CuMnO2 [P-1, triclinic] (-2% [100] uniaxial strain) was studied in HSE06 hybrid DFT, where its d_max from Mn to its first coordination shell equals 1.913 angstrom and its average lateral strain equals 0.530 %.
Within DFT-LDA, CrFe4Rh [F-43m, cubic] (remark: doubtful) is found to have a longitudinal wave velocity of the polycrystalline aggregate of 6.783 km s⁻¹, a shear sound speed (polycrystalline) of 3.856 km s⁻¹ and an elastic-constant Debye temperature TD of 574.3 K.
In2AlAs3 [Cmcm, orthorhombic] (in the unit cell of In2AlSb3) was studied in r2SCAN meta-GGA, where its density of electronic states g(E) within roughly 0.4 eV on either side of the Fermi level equals 0.474 states/eV per atom.
FePtSe [P-3m1] was studied in r²SCAN+D3(BJ), where its ΔHf equals -0.06 eV per atom.
LaYAl2 [Fm-3m, cubic] was studied in DFT (PBEsol), where its mass density equals 4.778 g/cm3, its ⟨dNN⟩ equals 3.168 angstrom, its unit-cell parameter a equals 7.317 angstrom and its shortest interatomic distance involving Al equals 3.168 angstrom.
As measured, unstrained C13H6Cl2N3O2 (P21/c) has a volume of 12.42 Å³/atom (293 K, diffraction). Within rVV10, C13H6Cl2N3O2 [P21/c, monoclinic] (-1.5% equibiaxial strain in (001)) is found to have a volume of 11.6 Å³/atom.
Hf6VSb2 [P-62m] (+1.8% shear strain between [1-100] and [0001]) was studied in r2SCAN meta-GGA, where its ⟨dNN⟩ equals 2.816 angstrom, its smallest first-neighbour distance of vanadium equals 2.612 angstrom and its d_max from V to its first coordination shell equals 2.640 angstrom.
Fe2Co [P-3m1] (-2.4% biaxial strain in the (0001) plane) was studied in MEAM (force field), where its strain energy equals 18.85 meV/atom and its avg. in-plane stress (+ = tension) equals -11.27 GPa.
When CaIn2O4 (Pnma) is measured, the band gap is 3.2 eV (powder, approximate, RuO2-loaded photocatalyst). Within HSEsol, calcium indium oxide [Fd-3m, cubic] is found to have a calculated band gap Eg of 3.44 eV.
FeCo4Pd2Pt3 [Pmm2, orthorhombic] (under 5 GPa pressure) was studied in vdW-DF2, where its density of electronic states g(E) within roughly 0.2 eV on either side of the Fermi level equals 1.043 states/eV per atom, its spin polarization near EF equals -60.94 % and its maximum atom-resolved spin moment equals 2.784 μB.
Within BEEF-vdW, NbS [P-6m2] (+2% biaxial strain in the (10-10) plane, other dimensions held) is found to have a calculated band gap Eg of 0.00 eV.
Experimentally, CO2 (solid, Pa-3) has a density of 1.594 g/cm³ (173 K). carbon dioxide [Fm-3m, cubic] was studied in r2SCAN meta-GGA, where its mass density equals 3.296 g/cm3, its ⟨dNN⟩ equals 1.931 angstrom, its unit-cell parameter a equals 4.460 angstrom and its shortest interatomic distance involving C equals 1.931 angstrom.
C14H4Te12 [P21, monoclinic] was studied in HSE06+D3 (remark: doubtful), where its effective mass of electrons equals 5.11 m₀.
ordered KZr0.5Ti0.5O3 [Cm, monoclinic] (+1.6% [100] uniaxial strain) was studied in HSE06 hybrid DFT, where its d_max from O to its first coordination shell equals 2.142 angstrom and its average lateral strain equals -0.430 %.
HfZr2Pt4Bi4 [Aem2] was studied in r2SCAN meta-GGA, where its ΔHf equals -0.76 eV per atom.
Within PET-OMat-S (machine-learned potential), TiCo4Al3 [P4/mmm, tetragonal] (+1.2% equibiaxial strain in (110)) is found to have a volume of 12.2 Å³/atom.
TaRuNi4 [F-43m, cubic] was studied in LAK, where its density of electronic states g(E) within roughly 0.2 eV on either side of the Fermi level equals 0.972 states/eV per atom, its spin polarization near EF equals -42.21 % and its maximum atom-resolved spin moment equals 0.953 μB.
Within DFT (PBEsol), NbZnGa [P63/mmc] (remark: without LO-TO splitting) is found to have a highest-frequency Γ mode without LO–TO splitting of 260 cm⁻¹.
Within HSE06 hybrid DFT, MnRu4Pb3 [I4/mmm, tetragonal] (-0.8% equibiaxial strain in (001)) is found to have a magnetization M of 0.00 μB/atom.
Within r2SCAN meta-GGA, CdAs2 [I4122] (+1% biaxial strain in the (110) plane) is found to have a volume of 25.8 Å³/atom.
Within HSE06 hybrid DFT, silver metasilicate [P212121, orthorhombic] (-1.6% [010] uniaxial strain) is found to have a calculated minimum direct energy gap of 1.978 eV.
ordered ZnSn0.75Si0.25P2 [C2, monoclinic] (+2.4% (001) biaxial strain, out-of-plane dimension fixed) was studied in HSE12s, where its calculated minimum direct energy gap equals 1.759 eV.
Ge5Si4C3 [Pm, monoclinic] was studied in SevenNet-0 (machine-learned potential) (remark: without LO-TO splitting), where its highest-frequency Γ mode without LO–TO splitting equals 969 cm⁻¹.
Within DFT (PBEsol), Y4GeSe3 [P2/c] is found to have a density of electronic states g(E) within roughly 0.4 eV on either side of the Fermi level of 0.341 states/eV per atom.